formula; space group; case; theory; result; observed
ordered Cd0.6Hg0.4Te; #160; -; M08-HX; calculated VBM–CBM gap 3.03 eV; -
SrCaLa4In2N2; I4/mmm; -; HSE06 hybrid DFT; average volume per atom 26.9 Å3/atom; -
Pt-Ag-Au compound Pt2Ag3Au3; #69; -; DFT (PBEsol); calculated VBM–CBM gap 0.00 eV; -
CuGaCl4; I-4; +1% biaxial strain in the (001) plane; r2SCAN meta-GGA; average volume per atom 25.5 Å3/atom; unstrained CuGaCl4 (P-42c): volume = 24.90 Å³/atom (288 K, diffraction)